{"formula": "ordered Ta0.5Nb0.5C", "sg": "P-6, No. 174", "xc": "DFT-r2SCAN", "atomic volume [Å^3/atom]": 12.2}
{"formula": "PtW", "sg": "P4/mmm, No. 123", "case": "uniaxial strain ε = -1.5% along [110]", "xc": "DFT-PBE", "atomic volume [Å^3/atom]": 15.5}
{"formula": "HgCdMg4As4", "sg": "Pm, No. 6", "xc": "DFT-PBEsol", "atomic volume [Å^3/atom]": 21.4}
{"formula": "rhombohedral NbKO3", "xc": "DFT-PBEsol", "atomic volume [Å^3/atom]": 12.8, "experimental value": "NbKO3 (P4mm): volume 12.98 Å³/atom (diffraction)"}